Simulation summary

## Cu2HgSiSe2S2 (No. 5)
r²SCAN results
magnetization M: 0.00 μB per atom

## V3GaC2 (No. 194)
r²SCAN results
magnetization M: 0.00 μB per atom

## HfMnP (No. 62)
r²SCAN results
magnetization M: 0.69 μB per atom
experimental value: saturation moment per atom 0.6667 μB (orthorhombic TiNiSi-type, 2 K, magnetometry)

## thortveitite-type In2Ge2O7 (C2/m)
r2SCANh results
magnetization M: 0.00 μB per atom

## MnSnO4 (No. 65)
r2SCAN+U results
magnetization M: 0.00 μB per atom

## CdIn2GeN4 (No. 121)
r2SCAN+rVV10 results
magnetization M: 0.00 μB per atom

## Ti2In2N (No. 166)
r²SCAN results
magnetization M: 0.00 μB per atom

## TbFeCl (No. 166)
r²SCAN results
remark: 4f moments left out; the magnetic order is undecided
magnetization M: 0.39 μB per atom

## RuPS (No. 198)
r2SCAN+rVV10 results
magnetization M: 0.24 μB per atom

## SrPd2In (P63/mmc)
r²SCAN results
magnetization M: 0.00 μB per atom

## Ca2IrN2 (I4/mmm)
r²SCAN results
magnetization M: 0.00 μB per atom

## HfZn (No. 221)
r²SCAN results
magnetization M: 0.00 μB per atom

## NdRhIn2 (No. 63)
r²SCAN results
remark: 4f moments left out
magnetization M: 0.00 μB per atom

## NdMnSi2 (No. 63)
r²SCAN results
remark: 4f moments left out
magnetization M: 0.00 μB per atom
experimental value: saturation moment per atom 1.025 μB (powder, 4.2 K, magnetisation extrapolated to infinite field)

## Hf2Mo2C3 (No. 12)
r²SCAN results
magnetization M: 0.00 μB per atom

## spinel LiCrGeO4 (No. 74)
HSE results
magnetization M: 0.00 μB per atom

## ZnAlAsS (No. 160)
r²SCAN results
magnetization M: 0.00 μB per atom

## Li4Fe3GaO8 (No. 166)
r2SCANh results
magnetization M: 0.94 μB per atom

## LiPF6 (No. 148)
r2SCAN+rVV10 results
magnetization M: 0.00 μB per atom

## BaAgP (No. 194)
r2SCAN+rVV10 results
magnetization M: 0.00 μB per atom

## LiPtH3 (No. 221)
r²SCAN results
magnetization M: 0.00 μB per atom

## Pt5SnP (No. 123)
r²SCAN results
magnetization M: 0.00 μB per atom

## TiTaC2 (No. 166)
r²SCAN results
magnetization M: 0.00 μB per atom

## KLiBeO2 (No. 15)
r²SCAN results
magnetization M: 0.00 μB per atom

## Ta2Cr3B4 (No. 12)
r²SCAN results
magnetization M: 0.00 μB per atom

## SrPdSb (P-6m2)
r2SCAN+rVV10 results
magnetization M: 0.00 μB per atom

## alpha-MnTe (P63/mmc)
r²SCAN results
magnetization M: 0.00 μB per atom

## L12 Cu3Au (Pm-3m)
r²SCAN results
magnetization M: 0.00 μB per atom

## CaSc4O6 (No. 12)
r²SCAN results
magnetization M: 0.00 μB per atom

## NiAs-type ScTe (P63/mmc)
GGA-PBEsol results
magnetization M: 0.00 μB per atom

## TaFeAs (No. 62)
r²SCAN results
magnetization M: 0.00 μB per atom

## Ba3Hf2O7 (No. 139)
SCAN results
magnetization M: 0.00 μB per atom